orthorhombic Ta9Cu intermetallic (Cmmm, No. 65), 1.5 GPa / EAM (force field) / mean atomic volume 17.4 A^3/atom
cubic Xe (Fm-3m, No. 225), R-3m starting geometry / HSE06+D3 (remark: doubtful: two programs disagree under rVV10) / mean atomic volume 72.4 A^3/atom
rhombohedral Al2B5N4P3 (R3m, No. 160) / rev-vdW-DF2 / mean atomic volume 9.8 A^3/atom
Pt2ZnSi (P21/m) / PBEsol / mean atomic volume 15.4 A^3/atom
monoclinic ordered SnSe0.5Te0.5 (P2_1/m, No. 11) / rev-vdW-DF2 / mean atomic volume 30.0 A^3/atom
rhombohedral cadmium indium bismuth telluride CdInBiTe (R3m, No. 160) / HSE06 / mean atomic volume 37.0 A^3/atom
trigonal Zn3Cd3SSe5 (P3m1, No. 156) / r2SCAN / mean atomic volume 25.2 A^3/atom
monoclinic C8H8Br4 (P2_1/c, No. 14), 2 GPa / PET-OMat-S+D3(BJ) (machine-learned potential) / mean atomic volume 11.6 A^3/atom [measured: C8H8Br4 (P21/c) at ambient pressure: volume = 13.40 Å³/atom (173 K, diffraction)]
rhombohedral potassium iron oxide KFeO3 (R-3, No. 148) / r2SCAN / mean atomic volume 13.1 A^3/atom
Pd2Pt6In (Imm2), +1.5% biaxial strain in the (100) plane / PBEsol / mean atomic volume 15.4 A^3/atom
tetragonal nickel gold antimonide Ni5Au2Sb (I4/mmm, No. 139) / PBEsol / mean atomic volume 13.1 A^3/atom
CsCl-type LaIn (Pm-3m) / r2SCAN / mean atomic volume 31.0 A^3/atom
triclinic HfNb3In2 intermetallic (P1, No. 1), -2% (001) biaxial strain / PBEsol / mean atomic volume 18.7 A^3/atom
Ta3Cr5 (Cmmm) / PBEsol / mean atomic volume 13.6 A^3/atom
U2SbN2 (P-3m1) / SevenNet-0 (machine-learned potential) / mean atomic volume 19.0 A^3/atom [measured: U2SbN2 (I4/mmm): volume = 18.70 Å³/atom (diffraction)]
orthorhombic CrRu2ZnGa intermetallic (Pmmn, No. 59) / PBEsol / mean atomic volume 13.1 A^3/atom